First-principles data

Experiment gives Sr2Nb2O7 (Cmc21) a volume of 13.58 Å³/atom (diffraction). r2SCAN predicts that layered perovskite strontium pyroniobate (space group Cmc2₁) has an atomic volume of 13.9 Å³/atom. r2SCAN+D4 predicts that the rhombohedral Zr₂PSe₂(0001) surface (space group R3̄m) has a surface energy of 0.13 J/m².